Simulation summary

In the lab, CaFeF5 (P21/c) shows a volume of 14.11 Å³/atom (diffraction). With r²SCAN+U, we obtain for CaFeF5 in P2_1/c, no. 14 a cell volume per atom of 14.2 Å³/atom.
Calculations on Zr3Pd4 in R-3, no. 148 with DFT-r2SCAN yield a cell volume per atom of 18.1 Å³/atom.
Calculations on Tl3CrSb3S8 in R-3m, no. 166 with r²SCAN+rVV10 yield a cell volume per atom of 25.2 Å³/atom.
With r²SCAN+rVV10, we obtain for Tl2PbUSe4 in P2/m, no. 10 a cell volume per atom of 30.1 Å³/atom.
With DFT-r2SCAN, we obtain for CoCrSe3 in Cmc21 a cell volume per atom of 18.4 Å³/atom.
With DFT-r2SCAN, we obtain for KNaZrF6 in P-31c a cell volume per atom of 17.6 Å³/atom.
With DFT-r2SCAN, we obtain for Y2Pt4GeSi3 in P-4m2, no. 115 a cell volume per atom of 17.5 Å³/atom.
With r²SCAN+rVV10, we obtain for NaOsCl6 in R-3, no. 148 a cell volume per atom of 24.2 Å³/atom.
Calculations on NaLi3Zn4F12 in Im-3, no. 204 with DFT-r2SCAN yield a cell volume per atom of 10.8 Å³/atom.
Calculations on Ba2Au5Ga2 in P4/mmm, no. 123 with DFT-r2SCAN yield a cell volume per atom of 24.5 Å³/atom.
With r²SCAN+rVV10, we obtain for Li4Ba2TlBi3 in P-4m2 a cell volume per atom of 27.9 Å³/atom.
Calculations on YPt3Cu2 in P6/mmm, no. 191 with DFT-r2SCAN yield a cell volume per atom of 16.7 Å³/atom.
Calculations on Sc2Cu4Ga3Al in P-4m2, no. 115 with DFT-r2SCAN yield a cell volume per atom of 15.7 Å³/atom.
Calculations on SrAg2Ga3 in Cmcm with DFT-r2SCAN yield a cell volume per atom of 20.9 Å³/atom.
With r²SCAN+U+rVV10, we obtain for Cr3TeI6Br in P3m1, no. 156 a cell volume per atom of 31.6 Å³/atom.
Calculations on Hf4SnSi in P4/mcc, no. 124 with DFT-r2SCAN yield a cell volume per atom of 20.3 Å³/atom.